DFT results

1. InSb3O6(PO4)2 (space group C2/m): r2SCAN+rVV10 formation energy -1.8 eV/atom
2. Ti6Cs2O6N3 (space group P-3): DFT (r2SCAN) formation energy -2.5 eV/atom
3. OsSi2P4 (space group P21): DFT (r2SCAN) formation energy -0.4 eV/atom
4. AlSr2HF6 (space group Pnma): r2SCAN+rVV10 formation energy -3.6 eV/atom
5. Zn12Mg17 (space group I-43m): DFT (r2SCAN) formation energy -0.1 eV/atom
6. AlCa2SbO6 (space group R-3): DFT (r2SCAN) formation energy -2.8 eV/atom
7. La5CaSi12ON21 (space group P1): hybrid DFT (HSE06) formation energy -1.5 eV/atom
8. tin tetrachloride (space group P2_1/c): r2SCAN+rVV10 formation energy -1.2 eV/atom
9. germanium disulfide (space group P3_221): r2SCAN+rVV10 formation energy -0.3 eV/atom [experiment: GeS2 (P21/c): formation enthalpy = -125 kJ/mol (at 298 K, by fluorine bomb calorimetry)]
10. V8Bi7CaO32 (space group P1): DFT (r2SCAN) formation energy -2.2 eV/atom
11. InYS2 (space group R-3m): r2SCAN+rVV10 formation energy -1.6 eV/atom
12. CsPt2In3 (space group P4/nmm): r2SCAN+rVV10 formation energy -0.5 eV/atom
13. ThYLa2N4 (space group P2/m): DFT (r2SCAN) formation energy -1.7 eV/atom
14. ScGaB2O6 (space group R-3): DFT (r2SCAN) formation energy -2.8 eV/atom
15. MoTaTeF15 (space group P-3): r2SCAN+rVV10 formation energy -2.8 eV/atom
16. ThGd2SiO4N2 (space group Cmc2_1): hybrid DFT (HSE06) formation energy -2.8 eV/atom